Calculated properties

According to DFT (PBEsol), KScPb2O6 (space group Amm2) has a volume of 15.3 Å³ per atom.
According to optB88-vdW, Al3Sb2Bi (space group I-4m2) has a volume of 31.6 Å³ per atom.
According to MACE-MPA-0 (machine-learned potential), GaAl2P2As (space group P3m1) has a volume of 21.6 Å³ per atom.
At the r2SCAN+D3(BJ) level, MgSn2ZnO4 (space group P4mm) shows a volume of 14.3 Å³ per atom.
At the SevenNet-l3i5 (machine-learned potential) level, GeZnO2 (space group Pmc21) (remark: doubtful: it relaxed to a cell whose proportions differ from the given one's by over 8%) shows a volume of 17.6 Å³ per atom.
At the DFT (PBE) level, Na5Sb5P6H2 (space group Cm) shows a volume of 23.8 Å³ per atom.
At the DFT (PBEsol) level, ordered Cd0.5Zn0.5S (space group P3m1) shows a volume of 22.0 Å³ per atom.
At the DFT-LDA level, skutterudite RhSb3 (+2.4% isotropic strain within the (001) plane) shows a volume of 25.2 Å³ per atom. In experiments on unstrained RhSb3 (Im-3), the volume is 24.59 Å³/atom (diffraction).